Computed values

When TiNbMo$_{14}$ (space group Cmmm, #65) is calculated with DFT (LDA), the density of states within about 0.4 eV of the Fermi level is 0.603 states/eV per atom. When β-oxygen (O) is calculated with TM, the electron effective mass is 2.97 electron masses. When TaS$_2$ (tantalum disulfide) (space group R-3m, #166) is calculated with HSE06+D3(BJ), the volume is 18.2 Å³ per atom. In the lab, TaS2 (Fmm2) shows a volume of 35.06 Å³/atom (diffraction). When C$_{28}$H$_{18}$N$_2$O$_2$ (space group P2$_1$/c, #14) is calculated with non-SCC DFTB+LJ (tight binding), the calculated band gap is 1.14 eV. When C28H18N2O2 (P21/c) is measured, the optical gap is 1.7 eV (film, UV-vis absorption edge). We ran DFT (LDA) on Co3N (space group P6322) (spins alternating (0001) planes) and found that its density of states within about 0.2 eV of the Fermi level is 1.478 states/eV per atom and its largest spin moment on one atom is 0.794 μB. We ran HSE06+D3 on As$_2$Se$_3$ (arsenic selenide) (space group C2/m, #12) (at 1.5 GPa) and found that its calculated smallest direct gap is 1.063 eV and its hole mass (harmonic mean over directions) is 0.329 m_e. Experiment gives As2Se3 (phase not stated) at ambient pressure a smallest direct gap of 2.2 eV (single crystal, optical absorption and photoconduction). We ran HSEsol on KNaPH (space group P3m1, #156) (+3% uniaxial strain along [11-20]) and found that its electron effective mass is 0.28 electron masses. We ran rVV10 on Eu$_4$PdCuZn$_2$ (space group P-6m2, #187) and found that its formation energy is -0.33 eV per atom.